First-principles data

According to LAK, Pb₄V₂O₄(Se₂O₅)(SeO₃)₄ [Fdd2, No. 43] has an atomic volume of 15.7 A^3/atom. Experiment gives it a volume of 15.07 Å³/atom (296 K, diffraction).
According to revPBE+D3, Reuss's bound, as under hydrostatic pressure, PbAlO(BO₃) [Pnma, No. 62] has a bulk elastic modulus of 76 GPa.
According to B3LYP, Bi₂CdS₄ [C2/m, No. 12] (using the r2SCAN-rVV10 relaxed structure) has a computed minimum direct band gap of 2.53 eV.
According to B3LYP, RuIn₃ [P4₂/mnm, No. 136] (at the r²SCAN equilibrium geometry) has a computed band gap of 0.97 eV.